Calculated properties

According to DFT (PBEsol), Ti3Ni2Al [P4/mmm] has a volume of 14.0 Å³/atom. According to hybrid DFT (HSE06), a neutral Te vacancy defect (Vac$_{Te}$) (site 2 of 2) in La$_{6}$Bi$_{2}$AsTe$_{3}$ [P$\bar{1}$] (36-atom supercell, elemental reference states) (remark: doubtful: it includes the strain energy of another functional's geometry) has a formation energy of 4.33 eV. At the DFT (PBEsol) level, Co substituting for Rh (5-fold site) in La2MnRh3Sb4 [C222] (1 in 9) shows a substitution energy of 0.59 eV. According to hybrid DFT (HSE06), the CuInSTe(0 1 0) surface [Cc] (12.4 Å slab) has an ionization potential of 5.52 eV. According to DFT (PBEsol), a substitutional Ni impurity at the Rh site (Ni$_{Rh}$) in L10 VRh (site fraction 1/16) has a density of states within about 0.4 eV of the Fermi level of 1.062 states/eV per atom. According to HSE06+D3(BJ), HfTaSe3Te [P3m1] has a density of states within about 0.4 eV of the Fermi level of 0.311 states/eV per atom. According to HISS, a substitutional P impurity at the N site (P$_{N}$) in CrMo$_{2}$CN$_{2}$ [P$\bar{6}$m2] (site fraction 1/8) has a net spin moment of the cell of 8.859 μB and a largest spin moment on one atom of 2.578 μB. According to hybrid DFT (HSE06), a neutral Cu-on-Pd antisite (next to 11 Cu and 1 Pd) in Pd3Cu13 [Amm2] (32-atom cell, Pd-rich) (remark: doubtful: it includes the strain energy of another functional's geometry) has a formation energy of 0.65 eV. In the lab, undoped SiO2 (amorphous, fused silica) shows a band gap of 9.0 eV (298 K). According to DD-r²SCANH, a substitutional C impurity at the O site (C$_{O}$) in α-cristobalite SiO$_{2}$ (dopant: C, 6.25%) has a computed widest gap near the Fermi level of 7.614 eV, a computed gap between filled and empty levels of 7.614 eV, a net spin moment of the cell of 2 μB and a largest spin moment on one atom of 0.885 μB. At the rVV10 level, PtTa$_{2}$Se$_{6}$ [C2/m] shows a volume of 23.1 Å³/atom. At the optB88-vdW level, the Sc$_{4}$TiN$_{5}$(1 1 0) surface [I4/mmm] (8.8 Å slab) (remark: doubtful: it includes the strain energy of another functional's geometry) shows a surface energy of 1.46 J/m2. According to DFT (r2SCAN), La2Pt4Al3Sn [P-4m2] has a formation energy of -1.15 eV/atom. According to DFT (PBEsol), a substitutional Co impurity at the Ag site (Co$_{Ag}$) (next to 4 Ag, 5 Al and 4 Cu) in Ag$_{3}$CuAl$_{3}$ [I4mm] (site fraction 1/15) has a substitution energy of -0.43 eV. Experiment gives La2Cu9Mn3As7 (P-6) a = 9.938, c = 4.019 Å (173 K, diffraction). According to DFT (PBEsol), La$_{2}$Cu$_{9}$Mn$_{3}$As$_{7}$ [P$\bar{6}$] (remark: not the ground state) has a lattice constant a of 9.716 Å and a lattice constant c of 3.989 Å. According to rev-vdW-DF2, a substitutional Zr impurity at the Bi site (Zr$_{Bi}$) in GeBi$_{2}$Te$_{4}$ [R$\bar{3}$m] (site fraction 1/8) (remark: doubtful: it includes the strain energy of another functional's geometry) has a substitution energy of -1.02 eV. According to hybrid DFT (HSE06), the PtCu$_{5}$Zn$_{6}$(0 0 1) surface [Immm] (5.7 Å slab) has a density of states within about 0.2 eV of the Fermi level of 0.259 states/eV per atom. According to DFT (LDA), tetragonal MgFeNi2C [P4/mmm, no. 123] has a density of states within about 0.4 eV of the Fermi level of 0.873 states/eV per atom and a largest spin moment on one atom of 0.000 μB. According to SevenNet-0 (machine-learned potential), a neutral Hf-on-Rh antisite in HfMnIrRh [F-43m] (32-atom cell, from the pure elements) has a formation energy of 1.03 eV. As measured, SrCu2GeS4 (trigonal) has a band gap of 2.8 eV. At the hybrid DFT (HSE06) level, SrCu2GeS4 [P3221] shows a computed widest gap near the Fermi level of 2.423 eV and a computed gap between filled and empty levels of 2.423 eV. According to TASK, SrMg$_{2}$Zn$_{2}$In$_{2}$ [R$\bar{3}$m] has a density of states within about 0.4 eV of the Fermi level of 0.231 states/eV per atom. According to DFT (r2SCAN), a substitutional Cu impurity at the Ru site (Cu$_{Ru}$) (site 3 of 3) in Ru$_{3}$Rh$_{3}$Co [R3m] (dopant: Cu, 8.33%) has a density of states within about 0.4 eV of the Fermi level of 1.123 states/eV per atom, a spin polarisation near the Fermi level of -8.22 %, a net spin moment of the cell of 13.07 μB and a largest spin moment on one atom of 2.182 μB. At the DFT (r2SCAN) level, the Sr$_{2}$PbSnO$_{6}$(0 1 0) surface [P2$_{1}$/c] (5.9 Å slab) shows a computed smallest direct gap of 1.829 eV. According to DFT (r2SCAN), a substitutional As impurity at the O site (As$_{O}$) in B8 BaO (site fraction 1/24) has a net spin moment of the cell of 1 μB. At the DFT (PBEsol) level, the Ni$_{5}$Si$_{2}$(0 1 0) surface [Cccm] (11.0 Å slab) shows a surface energy of 2.44 J/m2.